[DFT (r2SCAN)] KNa2CuO2 (I4mm, no. 107), at p = 8 GPa: cell length a = 4.409 angstrom, cell parameter along the c axis = 8.788 angstrom, theoretical density = 3.511 g cm⁻³, mean nearest-neighbour (NN) spacing = 2.068 angstrom, shortest bond length from O to its first coordination sphere = 1.762 angstrom, longest center-to-vertex distance in the O coordination polyhedron = 1.763 angstrom
[DFT (PBEsol)] rock-salt LaP (Fm-3m): cell length a = 5.976 angstrom, theoretical density = 5.286 g cm⁻³, mean nearest-neighbour (NN) spacing = 2.988 angstrom, average distance d_avg from P to the 6 nearest atoms = 2.988 angstrom [lab value: a = 6.02 Å (cubic), density 5.22 g/cm³]
[DFT (PBEsol)] Zr2N2S (P-3m1): cell length a = 3.594 angstrom, cell parameter along the c axis = 6.371 angstrom, theoretical density = 5.650 g cm⁻³, mean nearest-neighbour (NN) spacing = 2.258 angstrom, shortest bond length from Zr to its first coordination sphere = 2.123 angstrom, longest center-to-vertex distance in the Zr coordination polyhedron = 2.168 angstrom [lab value: a = 3.605, c = 6.412 Å (diffraction)]
[DFT (PBEsol)] chalcopyrite-type LiPN2, at p = 15 GPa: cell length a = 4.386 angstrom, cell parameter along the c axis = 7.070 angstrom, theoretical density = 3.220 g cm⁻³, mean nearest-neighbour (NN) spacing = 1.711 angstrom, shortest bond length from P to its first coordination sphere = 1.621 angstrom, longest center-to-vertex distance in the P coordination polyhedron = 1.621 angstrom [lab value: LiPN2 (tetragonal, I-42d) at ambient pressure: a = 4.566, c = 7.145 Å]
[DFT (PBEsol)] rock-salt hafnium(III) nitride, at p = 6 GPa: cell length a = 4.461 angstrom, theoretical density = 14.40 g cm⁻³, mean nearest-neighbour (NN) spacing = 2.231 angstrom, shortest bond length from N to its first coordination sphere = 2.231 angstrom, longest center-to-vertex distance in the N coordination polyhedron = 2.231 angstrom, volumetric change = -1.950 % [lab value: HfN (Fm-3m) at ambient pressure: density 14 g/cm³ (theoretical density); HfN (fcc, Fm-3m) at ambient pressure: a = 4.518 Å]
[DFT (PBEsol)] scheelite SrWO4 (I41/a): cell length a = 5.419 angstrom, cell parameter along the c axis = 11.84 angstrom, theoretical density = 6.408 g cm⁻³, mean nearest-neighbour (NN) spacing = 1.925 angstrom [lab value: a = 5.408 Å (X-ray powder diffraction), density 6.354 g/cm³ (scheelite)]
[DFT (PBEsol)] WC-type molybdenum monocarbide: cell length a = 2.891 angstrom, cell parameter along the c axis = 2.806 angstrom, theoretical density = 8.827 g cm⁻³, mean nearest-neighbour (NN) spacing = 2.180 angstrom, shortest bond length from C to its first coordination sphere = 2.180 angstrom, longest center-to-vertex distance in the C coordination polyhedron = 2.180 angstrom [lab value: a = 2.901, c = 2.786 Å (hexagonal, diffraction database reference), density 8.65 g/cm³ (γ, hexagonal)]
[DFT (PBEsol)] L12 Ni3Ge, +1.6% uniaxial strain parallel to [111]: cell length a = 3.534 angstrom, theoretical density = 9.356 g cm⁻³, mean nearest-neighbour (NN) spacing = 2.482 angstrom, shortest bond length from Ge to its first coordination sphere = 2.482 angstrom, longest center-to-vertex distance in the Ge coordination polyhedron = 2.516 angstrom, mean strain normal to the load axis = -0.403 % [lab value: unstrained Ni3Ge (L1_2, Pm-3m): a = 3.56 Å]
[DFT (PBEsol)] NiAs-type SnCu: cell length a = 4.118 angstrom, cell parameter along the c axis = 4.981 angstrom, theoretical density = 8.276 g cm⁻³, mean nearest-neighbour (NN) spacing = 2.587 angstrom, shortest bond length from Sn to its first coordination sphere = 2.684 angstrom, longest center-to-vertex distance in the Sn coordination polyhedron = 2.684 angstrom [lab value: a = 4.198, c = 5.096 Å (NiAs type, 298 K)]
[DFT (PBEsol)] B2 ZrRu, at p = 4 GPa: cell length a = 3.211 angstrom, theoretical density = 9.645 g cm⁻³, mean nearest-neighbour (NN) spacing = 2.781 angstrom, shortest bond length from Zr to its first coordination sphere = 2.781 angstrom, longest center-to-vertex distance in the Zr coordination polyhedron = 2.781 angstrom, volumetric change = -1.918 % [lab value: ZrRu (Pm-3m) at ambient pressure: a = 3.25 Å (diffraction)]
[DFT (PBEsol)] ScAl2N3 (I-4m2, no. 119), -1% uniaxial strain parallel to [110]: cell length a = 3.191 angstrom, cell parameter along the c axis = 13.72 angstrom, theoretical density = 3.351 g cm⁻³, mean nearest-neighbour (NN) spacing = 1.941 angstrom, shortest bond length from Al to its first coordination sphere = 1.916 angstrom, longest center-to-vertex distance in the Al coordination polyhedron = 1.918 angstrom
[DFT (PBEsol)] A7 elemental antimony, biaxially strained by -1% in the (0001) plane: cell length a = 4.277 angstrom, cell parameter along the c axis = 11.19 angstrom, theoretical density = 6.843 g cm⁻³, mean nearest-neighbour (NN) spacing = 2.916 angstrom, shortest bond length from Sb to its first coordination sphere = 2.916 angstrom, longest center-to-vertex distance in the Sb coordination polyhedron = 2.916 angstrom [lab value: unstrained Sb (hexagonal, R-3m): density 6.69 g/cm³ (293 K); unstrained Sb (trigonal, R-3m): a = 4.31 Å]
[DFT (PBEsol)] cubic BaF2 (Fm-3m), at 8 GPa: cell length a = 5.929 angstrom, theoretical density = 5.588 g cm⁻³, mean nearest-neighbour (NN) spacing = 2.567 angstrom, shortest bond length from Ba to its first coordination sphere = 2.567 angstrom, longest center-to-vertex distance in the Ba coordination polyhedron = 2.567 angstrom, volumetric change = -9.568 % [lab value: BaF2 (cubic, Fm-3m) at ambient pressure: a = 6.2 Å (300 K); BaF2 (fluorite, Fm-3m) at ambient pressure: density 4.89 g/cm³ (single crystal)]
[DFT (PBEsol)] sodium azide (R-3m, no. 166): cell length a = 3.636 angstrom, cell parameter along the c axis = 15.26 angstrom, theoretical density = 1.853 g cm⁻³, mean nearest-neighbour (NN) spacing = 1.512 angstrom, shortest bond length from Na to its first coordination sphere = 2.502 angstrom, longest center-to-vertex distance in the Na coordination polyhedron = 2.502 angstrom [lab value: a = 3.646, c = 15.223 Å (β, single crystal, X-ray diffraction), density 1.846 g/cm³ (F5_1, trigonal)]
[DFT (PBEsol)] tetragonal diplatinum silicide: cell length a = 3.930 angstrom, cell parameter along the c axis = 5.940 angstrom, theoretical density = 15.14 g cm⁻³, mean nearest-neighbour (NN) spacing = 2.463 angstrom [lab value: a = 3.933, c = 5.91 Å (tetragonal), density 16.268 g/cm³ (X-ray)]
[DFT (PBEsol)] cassiterite (tin(IV) oxide): cell length a = 4.773 angstrom, cell parameter along the c axis = 3.217 angstrom, theoretical density = 6.830 g cm⁻³, mean nearest-neighbour (NN) spacing = 2.067 angstrom, shortest bond length from Sn to its first coordination sphere = 2.067 angstrom, longest center-to-vertex distance in the Sn coordination polyhedron = 2.073 angstrom [lab value: a = 4.734, c = 3.185 Å (rutile), density 7 g/cm³ (288 to 298 K)]
[DFT (PBEsol)] perovskite potassium trifluoromagnesate, at p = 9 GPa: cell length a = 3.858 angstrom, theoretical density = 3.482 g cm⁻³, mean nearest-neighbour (NN) spacing = 2.089 angstrom, shortest bond length from K to its first coordination sphere = 2.728 angstrom, longest center-to-vertex distance in the K coordination polyhedron = 2.728 angstrom, volumetric change = -9.240 % [lab value: KMgF3 (perovskite, Pm-3m) at ambient pressure: a = 4 Å, density 3.15 g/cm³ (single crystal, 293 K, bulk density)]
[DFT (PBEsol)] perovskite KZnF3 (Pm-3m): cell length a = 4.047 angstrom, theoretical density = 4.045 g cm⁻³, mean nearest-neighbour (NN) spacing = 2.191 angstrom [lab value: a = 4.055 Å, density 4.024 g/cm³ (cubic perovskite, 295 K, X-ray density)]
[DFT (PBEsol)] B1 silver monochloride: cell length a = 5.449 angstrom, theoretical density = 5.885 g cm⁻³, mean nearest-neighbour (NN) spacing = 2.724 angstrom, shortest bond length from Ag to its first coordination sphere = 2.724 angstrom, longest center-to-vertex distance in the Ag coordination polyhedron = 2.724 angstrom [lab value: a = 5.55 Å, density 5.6 g/cm³ (cerargyrite)]
[DFT (PBEsol)] Mg3NF3 (Pm-3m, no. 221), biaxially strained by +2.4% in the (111) plane: cell length a = 4.262 angstrom, theoretical density = 3.089 g cm⁻³, mean nearest-neighbour (NN) spacing = 2.131 angstrom, shortest bond length from Mg to its first coordination sphere = 2.131 angstrom, longest center-to-vertex distance in the Mg coordination polyhedron = 2.131 angstrom, perpendicular strain ε⊥ along the (111) normal = -1.135 % [lab value: unstrained Mg3NF3 (cubic, Pm-3m): a = 4.216 Å (powder X-ray diffraction), density 3.18 g/cm³ (X-ray density, powder X-ray diffraction)]
[DFT (PBEsol)] rutile ruthenia, biaxially strained by +1% in the (001) plane: cell length a = 4.511 angstrom, cell parameter along the c axis = 3.069 angstrom, theoretical density = 7.078 g cm⁻³, mean nearest-neighbour (NN) spacing = 1.946 angstrom, shortest bond length from Ru to its first coordination sphere = 1.946 angstrom, longest center-to-vertex distance in the Ru coordination polyhedron = 1.975 angstrom [lab value: unstrained RuO2 (P42/mnm): a = 4.493, c = 3.103 Å (time-of-flight powder neutron diffraction); unstrained RuO2 (tetragonal, P42/mnm): density 7.05 g/cm³ (298 K)]
[DFT (PBEsol)] rock-salt tantalum(IV) carbide, at p = 7.5 GPa: cell length a = 4.409 angstrom, theoretical density = 14.96 g cm⁻³, mean nearest-neighbour (NN) spacing = 2.204 angstrom, shortest bond length from Ta to its first coordination sphere = 2.204 angstrom, longest center-to-vertex distance in the Ta coordination polyhedron = 2.204 angstrom, volumetric change = -2.063 % [lab value: TaC (cubic, Fm-3m) at ambient pressure: density 14.4 g/cm³ (theoretical); TaC (halite type, Fm-3m) at ambient pressure: a = 4.457 Å]
[DFT (PBEsol)] alpha-beryllium monoxide, at p = 10 GPa: cell length a = 2.657 angstrom, cell parameter along the c axis = 4.315 angstrom, theoretical density = 3.148 g cm⁻³, mean nearest-neighbour (NN) spacing = 1.622 angstrom, shortest bond length from Be to its first coordination sphere = 1.622 angstrom, longest center-to-vertex distance in the Be coordination polyhedron = 1.629 angstrom [lab value: BeO (alpha, hexagonal, P63mc) at ambient pressure: density 3 g/cm³; BeO (bromellite, P63mc) at ambient pressure: a = 2.693, c = 4.395 Å]
[DFT (PBEsol)] indium monophosphide, at p = 8 GPa: cell length a = 5.689 angstrom, theoretical density = 5.259 g cm⁻³, mean nearest-neighbour (NN) spacing = 2.464 angstrom, shortest bond length from P to its first coordination sphere = 2.464 angstrom, longest center-to-vertex distance in the P coordination polyhedron = 2.464 angstrom, volumetric change = -9.120 % [lab value: InP (F-43m) at ambient pressure: density 4.79 g/cm³ (theoretical density); InP (zinc blende, F-43m) at ambient pressure: a = 5.86 Å (powder XRD)]
[DFT (r2SCAN)] B2NP (P-4m2, no. 115), biaxially strained by -1.5% in the (001) plane: cell length a = 2.860 angstrom, cell parameter along the c axis = 8.222 angstrom, theoretical density = 3.288 g cm⁻³, mean nearest-neighbour (NN) spacing = 1.737 angstrom, shortest bond length from B to its first coordination sphere = 1.661 angstrom, longest center-to-vertex distance in the B coordination polyhedron = 1.878 angstrom
[DFT (PBEsol)] MgBe2N2 (P-3m1, no. 164), at p = 4.5 GPa: cell length a = 2.918 angstrom, cell parameter along the c axis = 5.026 angstrom, theoretical density = 3.151 g cm⁻³, mean nearest-neighbour (NN) spacing = 1.838 angstrom, shortest bond length from Mg to its first coordination sphere = 2.184 angstrom, longest center-to-vertex distance in the Mg coordination polyhedron = 2.184 angstrom [lab value: MgBe2N2 (P-3m1) at ambient pressure: a = 2.955, c = 5.088 Å (diffraction)]
[DFT (PBEsol)] InGaN2 (R3m): cell length a = 3.350 angstrom, cell parameter along the c axis = 16.55 angstrom, theoretical density = 6.583 g cm⁻³, mean nearest-neighbour (NN) spacing = 1.992 angstrom, shortest bond length from In to its first coordination sphere = 2.106 angstrom, longest center-to-vertex distance in the In coordination polyhedron = 2.167 angstrom
[DFT (PBEsol)] indium mononitride, biaxially strained by +2.4% in the (0001) plane: cell length a = 3.616 angstrom, cell parameter along the c axis = 5.590 angstrom, theoretical density = 6.759 g cm⁻³, mean nearest-neighbour (NN) spacing = 2.173 angstrom, shortest bond length from In to its first coordination sphere = 2.173 angstrom, longest center-to-vertex distance in the In coordination polyhedron = 2.178 angstrom [lab value: unstrained InN (P63mc): density 6.81 g/cm³ (298 K); unstrained InN (wurtzite, P63mc): a = 3.548 Å (298 K)]
[DFT (PBEsol)] AlB2-type magnesium diboride: cell length a = 3.061 angstrom, cell parameter along the c axis = 3.505 angstrom, theoretical density = 2.681 g cm⁻³, mean nearest-neighbour (NN) spacing = 2.008 angstrom [lab value: a = 3.086, c = 3.524 Å (hexagonal AlB2-type, ceramic, X-ray diffraction), density 2.57 g/cm³ (hexagonal, 298 K)]
[DFT (PBEsol)] rock-salt titanium(IV) carbide (Fm-3m, no. 225), at p = 12 GPa: cell length a = 4.234 angstrom, theoretical density = 5.240 g cm⁻³, mean nearest-neighbour (NN) spacing = 2.117 angstrom, shortest bond length from C to its first coordination sphere = 2.117 angstrom, longest center-to-vertex distance in the C coordination polyhedron = 2.117 angstrom, volumetric change = -4.051 % [lab value: TiC (face centered cubic, Fm-3m) at ambient pressure: density 4.92 g/cm³; TiC (fcc, Fm-3m) at ambient pressure: a = 4.33 Å]
[DFT (PBEsol)] D019 ZrNi3 (P63/mmc): cell length a = 5.237 angstrom, cell parameter along the c axis = 4.251 angstrom, theoretical density = 8.791 g cm⁻³, mean nearest-neighbour (NN) spacing = 2.493 angstrom [lab value: a = 5.327, c = 4.321 Å (Ni3Sn type, powder, X-ray diffraction), density 8.3 g/cm³]
[DFT (PBEsol)] GaBP2 (R3m, no. 160), +3% uniaxial strain parallel to [11-20]: cell length a = 3.517 angstrom, cell parameter along the c axis = 17.51 angstrom, theoretical density = 3.718 g cm⁻³, mean nearest-neighbour (NN) spacing = 2.065 angstrom, shortest bond length from B to its first coordination sphere = 1.955 angstrom, longest center-to-vertex distance in the B coordination polyhedron = 2.152 angstrom